Formula, Space group, Method, Remark, Result, lab value
Gd1 Lu1 S3, Cmcm, DFT-r2SCAN, -, bandgap pressure coefficient αP -34.6 meV/GPa; calculated derivative of the band gap with respect to ln V 2.88 eV; calculated derivative of the smallest direct gap with respect to ln V 2.25 eV; logarithmic derivative of the magnetic moment with respect to volume 0.01; bulk modulus B 83.2 GPa, -
Ba1 Cu1 Gd1 Se3, Cmcm, r2SCAN+rVV10, -, bandgap pressure coefficient αP -24.1 meV/GPa; calculated derivative of the band gap with respect to ln V 1.24 eV; calculated derivative of the smallest direct gap with respect to ln V 0.10 eV; logarithmic derivative of the magnetic moment with respect to volume 0.01; bulk modulus B 51.7 GPa, -
Ag5 Ba2 Se6 Y1, C2/m, r2SCAN+rVV10, -, bandgap pressure coefficient αP -33.3 meV/GPa; calculated derivative of the band gap with respect to ln V 1.73 eV; calculated derivative of the smallest direct gap with respect to ln V -1.30 eV; bulk modulus B 52.0 GPa, -
Ba1 O8 P2 V1, C2/m, r2SCAN+U, -, bandgap pressure coefficient αP 13.3 meV/GPa; calculated derivative of the band gap with respect to ln V -0.81 eV; calculated derivative of the smallest direct gap with respect to ln V -0.36 eV; logarithmic derivative of the magnetic moment with respect to volume 0.29; bulk modulus B 60.9 GPa, -
Al1 Ga2 O6 V1, C2/c, r2SCAN+U, -, bandgap pressure coefficient αP -1.5 meV/GPa; calculated derivative of the band gap with respect to ln V 0.29 eV; calculated derivative of the smallest direct gap with respect to ln V 0.29 eV; logarithmic derivative of the magnetic moment with respect to volume 0.25; bulk modulus B 196 GPa, -
SrCrTeO6, P-31c, DFT-r2SCAN, -, bandgap pressure coefficient αP -3.8 meV/GPa; calculated derivative of the band gap with respect to ln V 0.37 eV; calculated derivative of the smallest direct gap with respect to ln V 0.29 eV; logarithmic derivative of the magnetic moment with respect to volume 0.24; bulk modulus B 95.8 GPa, -
Cl1 Dy1 O3 Se1, Pnma, DFT-r2SCAN, 4f levels left out, bandgap pressure coefficient αP -52.0 meV/GPa; calculated derivative of the band gap with respect to ln V 1.79 eV; bulk modulus B 34.3 GPa, -
α-SnF2, C2/c, DFT-r2SCAN, -, bandgap pressure coefficient αP -61.5 meV/GPa; calculated derivative of the band gap with respect to ln V 1.03 eV; calculated derivative of the smallest direct gap with respect to ln V 1.03 eV; bulk modulus B 16.8 GPa, "bulk modulus = 17.19 GPa (monoclinic, single crystal, 293 K, adiabatic, Hill average of single-crystal constants, ultrasonic pulse)"
K2CoCr4O14·2H2O, P-1, r2SCAN+U, -, bandgap pressure coefficient αP -40.1 meV/GPa; calculated derivative of the band gap with respect to ln V 1.03 eV; calculated derivative of the smallest direct gap with respect to ln V 0.96 eV; logarithmic derivative of the magnetic moment with respect to volume -0.04; bulk modulus B 25.6 GPa, -
C₁₆H₁₅, P-1, r2SCAN+rVV10, -, bandgap pressure coefficient αP 90.5 meV/GPa; calculated derivative of the band gap with respect to ln V -1.02 eV; calculated derivative of the smallest direct gap with respect to ln V -1.02 eV; bulk modulus B 11.3 GPa, -
As5 Cs3 O9, P31m, DFT-r2SCAN, -, bandgap pressure coefficient αP -33.4 meV/GPa; calculated derivative of the band gap with respect to ln V 0.55 eV; calculated derivative of the smallest direct gap with respect to ln V 0.52 eV; bulk modulus B 16.6 GPa, -
ZrS2, R-3m, r2SCAN+rVV10, -, bandgap pressure coefficient αP -159 meV/GPa; calculated derivative of the band gap with respect to ln V 4.49 eV; calculated derivative of the smallest direct gap with respect to ln V 3.76 eV; bulk modulus B 28.3 GPa, "ZrS2 (P-3m1): bulk modulus = 32.7 GPa (powder, synchrotron XRD without pressure medium)"
F4 Rh1 Tl1, C2/c, DFT-r2SCAN, -, bandgap pressure coefficient αP 26.5 meV/GPa; calculated derivative of the band gap with respect to ln V -1.29 eV; calculated derivative of the smallest direct gap with respect to ln V -2.33 eV; bulk modulus B 48.9 GPa, -
O6 Pt1 Sr1 W1, P312, DFT-r2SCAN, -, bandgap pressure coefficient αP 5.8 meV/GPa; calculated derivative of the band gap with respect to ln V -0.55 eV; calculated derivative of the smallest direct gap with respect to ln V -0.58 eV; bulk modulus B 93.9 GPa, -
Ca1 Cd1 K2 P2, Ibam, r2SCAN+rVV10, -, bandgap pressure coefficient αP 149 meV/GPa; calculated derivative of the band gap with respect to ln V -4.54 eV; calculated derivative of the smallest direct gap with respect to ln V -3.91 eV; bulk modulus B 30.4 GPa, -
C₁₃H₁₄Br₂, P-1, r2SCAN+rVV10, -, bandgap pressure coefficient αP 6.5 meV/GPa; calculated derivative of the band gap with respect to ln V -0.06 eV; calculated derivative of the smallest direct gap with respect to ln V 0.02 eV; bulk modulus B 8.7 GPa, -
C₁₂H₁₄Cl₄CuF₂N₂, P2₁/c, r2SCAN+rVV10, -, bandgap pressure coefficient αP -198 meV/GPa; calculated derivative of the band gap with respect to ln V 2.60 eV; calculated derivative of the smallest direct gap with respect to ln V 3.20 eV; bulk modulus B 13.1 GPa, -
orthorhombic AgInSe₂, -, r2SCAN+rVV10, -, bandgap pressure coefficient αP 19.9 meV/GPa; calculated derivative of the band gap with respect to ln V -1.05 eV; calculated derivative of the smallest direct gap with respect to ln V -1.05 eV; bulk modulus B 53.0 GPa, "AgInSe2 (I-42d): pressure slope of the gap = 27 meV/GPa (300 K, absorption); AgInSe2 (chalcopyrite, I-42d): bulk modulus = 42 GPa"
SrPdO3, C2221, DFT-r2SCAN, -, bandgap pressure coefficient αP 3.1 meV/GPa; calculated derivative of the band gap with respect to ln V -0.36 eV; calculated derivative of the smallest direct gap with respect to ln V -0.38 eV; bulk modulus B 118 GPa, -
InGeSe3, P-31m, r2SCAN+rVV10, -, bandgap pressure coefficient αP -64.0 meV/GPa; calculated derivative of the band gap with respect to ln V 1.66 eV; calculated derivative of the smallest direct gap with respect to ln V -1.17 eV; bulk modulus B 26.0 GPa, -
MgNi2O3, P-3m1, r2SCAN+U, -, bandgap pressure coefficient αP 8.5 meV/GPa; calculated derivative of the band gap with respect to ln V -1.68 eV; calculated derivative of the smallest direct gap with respect to ln V -1.73 eV; logarithmic derivative of the magnetic moment with respect to volume 0.06; bulk modulus B 196 GPa, -
Hf2 N2 O1, P1, DFT-r2SCAN, -, bandgap pressure coefficient αP -5.6 meV/GPa; calculated derivative of the band gap with respect to ln V 1.27 eV; calculated derivative of the smallest direct gap with respect to ln V 0.84 eV; bulk modulus B 226 GPa, -
Cs2RbMnO4, Imm2, r2SCAN+U, -, bandgap pressure coefficient αP 8.1 meV/GPa; calculated derivative of the band gap with respect to ln V -0.20 eV; calculated derivative of the smallest direct gap with respect to ln V -0.05 eV; logarithmic derivative of the magnetic moment with respect to volume 0.07; bulk modulus B 24.7 GPa, -
HgCd2S3, Cmc21, r2SCAN+rVV10, -, bandgap pressure coefficient αP 31.8 meV/GPa; calculated derivative of the band gap with respect to ln V -1.99 eV; calculated derivative of the smallest direct gap with respect to ln V -1.99 eV; bulk modulus B 62.5 GPa, -